Simulation summary

GFN1-xTB (tight binding) predicts that Pt (Fm-3m) has an average volume per atom of 17.3 A^3/atom. Experimentally, it has a volume of 15.08 Å³/atom (diffraction).

PBEsol predicts that tetragonal Ag4TiTe4 (I-42m, no. 121) has a hole effective mass mh* harmonically averaged over directions of 0.699 m0.

PBEsol predicts that orthorhombic SrCaPd2Al6 (Amm2, no. 38) has a ΔHf of -0.54 eV/atom.

PBEsol gives ScMn5 (P6/mmm) (on the lattice of ScCo5) an electronic density of states near the Fermi level (within about 0.2 eV) of 1.701 states/eV per atom and a largest local magnetic moment (spin contribution) of 0.000 μ_B.